Simulation summary

In experiments on Fe3Ga (Fm-3m) at ambient pressure, the ordered moment is 2.5 μB (for Fe). When D03 Fe3Ga (under 6 GPa) is calculated with HISS, the density of states within about 0.2 eV of the Fermi energy is 0.299 states/eV per atom, the spin polarization P close to the Fermi level is -33.13 % and the largest local spin magnetic moment μ_spin is 3.258 μ_B.

We ran r²SCAN+rVV10 on Zr2VFe3 [R-3m, rhombohedral] (remark: doubtful) and found that its density of states within about 0.2 eV of the Fermi energy is 0.747 states/eV per atom, its spin polarization P close to the Fermi level is 25.18 % and its largest local spin magnetic moment μ_spin is 2.399 μ_B.

We ran r²SCAN-L on LuZr2N3 [I4/mmm, tetragonal] and found that its density of states within about 0.2 eV of the Fermi energy is 0.269 states/eV per atom.

We ran DFT-LDA on VCoGe [P63/mmc, hexagonal] (remark: doubtful: the average over energy may be far from the value at the Fermi level itself, and can even change the other way) and found that its density of states within about 0.2 eV of the Fermi energy is 0.992 states/eV per atom.

We ran r2SCAN meta-GGA on Zr2PdGa [P4/mmm] and found that its density of states within about 0.2 eV of the Fermi energy is 0.699 states/eV per atom, its Drude plasma energy ħω_p averaged over directions is 4.247 eV, its ħω_p,ab is 4.566 eV, its c-axis Drude plasma frequency is 3.522 eV, its orientation-averaged ρλ product is 13.13 10⁻¹⁶ Ω m² and its in-plane ρ0 × λ (⊥ c) is 11.41 10⁻¹⁶ Ω m².

When B2 CoGa [Pm-3m, cubic] is calculated with DFT-LDA, the density of states within about 0.2 eV of the Fermi energy is 0.687 states/eV per atom and the Fermi-surface average of vF is 2.739 10⁵ m/s.

We ran HSEsol on AlNb4 [C2/m, monoclinic] and found that its density of states within about 0.2 eV of the Fermi energy is 0.804 states/eV per atom.

Experimentally, unstrained MnPt3 (Cu3Au type, Pm-3m) has an ordered moment of 3.64 μB (for Mn, ordered state). We ran DFT (PBEsol) on L12 MnPt3 (+1.6% equibiaxial strain in (110), other strain components zero) and found that its density of states within about 0.2 eV of the Fermi energy is 0.832 states/eV per atom, its Fermi-surface average of vF is 3.998 10⁵ m/s, its spin polarization P close to the Fermi level is 26.37 %, its largest local spin magnetic moment μ_spin is 3.830 μ_B, its strain-induced change in total energy is 12.71 meV/atom and its average in-plane stress (tensile positive) is 8.278 GPa.

When Pb2In2STe4 [P-3m1, trigonal] is calculated with LDA (VWN), the density of states within about 0.2 eV of the Fermi energy is 0.055 states/eV per atom.

When TiCoAuGa [I-4m2, tetragonal] (under 4 GPa) is calculated with r2SCAN meta-GGA, the density of states within about 0.2 eV of the Fermi energy is 0.368 states/eV per atom, the Fermi-surface average of vF is 2.971 10⁵ m/s, the spin polarization P close to the Fermi level is -7.33 % and the largest local spin magnetic moment μ_spin is 1.449 μ_B.

When Zr5Si [R32] is calculated with r2SCAN meta-GGA, the density of states within about 0.2 eV of the Fermi energy is 0.830 states/eV per atom.

When MgZrRu4 [F-43m, cubic] (+2% (001) biaxial strain) is calculated with HSE06 hybrid DFT, the density of states within about 0.2 eV of the Fermi energy is 0.647 states/eV per atom, the strain-induced change in total energy is 5.029 meV/atom and the average in-plane stress (tensile positive) is 2.778 GPa.

When A15 Ti3Pd is calculated with MS2, the density of states within about 0.2 eV of the Fermi energy is 1.322 states/eV per atom.

When LaScCu2 [Fm-3m, cubic] is calculated with DFT (PBEsol), the density of states within about 0.2 eV of the Fermi energy is 0.920 states/eV per atom, the Drude plasma energy ħω_p averaged over directions is 4.651 eV and the orientation-averaged ρλ product is 10.61 10⁻¹⁶ Ω m².

When Mg5PdGa [P4/mmm] is calculated with r²SCAN-L, the density of states within about 0.2 eV of the Fermi energy is 0.327 states/eV per atom.

When MgRuGa [Pmmm, orthorhombic] (+2.4% equibiaxial strain in (100), other strain components zero) is calculated with LDA (VWN), the density of states within about 0.2 eV of the Fermi energy is 0.659 states/eV per atom and the Fermi-surface average of vF is 4.171 10⁵ m/s.

When V3Mo3Pd2 [R32, rhombohedral] is calculated with DFT (PBEsol), the density of states within about 0.2 eV of the Fermi energy is 1.383 states/eV per atom, the Voigt–Reuss–Hill shear modulus is 88.89 GPa, the aggregate Young's modulus Y (VRH) is 237.4 GPa, the single-crystal elastic constant C11 is 353.4 GPa, the single-crystal elastic constant C12 is 183.1 GPa and the single-crystal elastic constant C13 is 190.8 GPa.

When TiTa2C3 [Immm] (on the lattice of HfTa2C3) is calculated with r2SCAN meta-GGA, the density of states within about 0.2 eV of the Fermi energy is 0.313 states/eV per atom.

We ran MS0 on Mg6Al2N [Fm-3m] (on the lattice of Mg6In2N) and found that its density of states within about 0.2 eV of the Fermi energy is 0.449 states/eV per atom.

When MgSn2S3 [P-3m1] is calculated with DFT (PBEsol), the density of states within about 0.2 eV of the Fermi energy is 0.040 states/eV per atom, the Voigt–Reuss–Hill shear modulus is 32.09 GPa, the aggregate Young's modulus Y (VRH) is 82.87 GPa, the single-crystal elastic constant C11 is 102.3 GPa, the single-crystal elastic constant C12 is 40.80 GPa and the single-crystal elastic constant C13 is 52.23 GPa.

When alpha-ThSi2-type LaGe2 [I41/amd] is calculated with HSE06 hybrid DFT, the density of states within about 0.2 eV of the Fermi energy is 0.284 states/eV per atom.

When HfTe [P63mc, hexagonal] is calculated with optB88-vdW (remark: doubtful: the k-mesh, or the interpolation on it, may be too coarse), the density of states within about 0.2 eV of the Fermi energy is 0.678 states/eV per atom and the Fermi-surface average of vF is 1.705 10⁵ m/s.

When BaRhAl4Si2 [P4/mmm, tetragonal] is calculated with HSE06 hybrid DFT, the density of states within about 0.2 eV of the Fermi energy is 0.208 states/eV per atom.

When NiAu3In2 [P-3m1] is calculated with HISS, the density of states within about 0.2 eV of the Fermi energy is 0.236 states/eV per atom.